At the r2SCAN level, Cs4Li3F7 (C2) shows a formation energy of -3.0 eV/atom. At the r2SCAN level, tetragonal ThOs2Si2(001) (I4/mmm) (alt. termination) shows a surface energy of 1.8 J/m^2. At the r2SCAN level, hexagonal BaAgAs(0001) (P-6m2) shows a surface energy of 0.8 J/m^2. According to HSE06, tetragonal K2CdI2F2 (I4/mmm) has a calculated band-gap energy of 3.7 eV. At the r2SCAN level, tetragonal ZnS2O6F2 (I-4) shows a mean atomic volume of 16 Å³/atom. According to rVV10, YLF (LiYF4) has a mean atomic volume of 12 Å³/atom. Experiment gives LiYF4 (I41/a) a volume of 11.93 Å³/atom (diffraction). According to r2SCAN+rVV10, orthorhombic CrVSe2Cl2 (Pmm2) (remark: the magnetic order is undecided) has a magnetic moment per atom of 0.8 μB per atom. According to PBEsol, Si: the Si(001) surface with 1 Br, 1 P and 1 Si added, structure 03828a has an energy relative to the starting structure of -0.45 eV.